Computed values

formula; symmetry; experiment; theory; result
AuCs2SbCl6; Fm-3m, #225; -; r²SCAN+rVV10, averaged at 300 K; average hole effective mass 0.31 m₀
Cd4KAs3; R-3m, #166; -; r²SCAN+rVV10; "ρ 5.73 g/cm³; E_compound − E_competing phases -27 meV per atom; cohesive energy 2.26 eV atom⁻¹; N(EF) 0.01 per eV per atom"
emplectite CuBiS2; -; volume 21.81 Å³/atom (diffraction); r²SCAN+D4; volume 21.6 Å^3/atom
CdYCsSe3; Cmcm, #63; -; r²SCAN with independent particles and HSE06's gap, at 589 nm; "optical birefringence at λ = 589 nm (provided ħω is below the direct bandgap) 0.166; index of refraction at λ = 589 nm (if hν is below the direct bandgap) 2.42"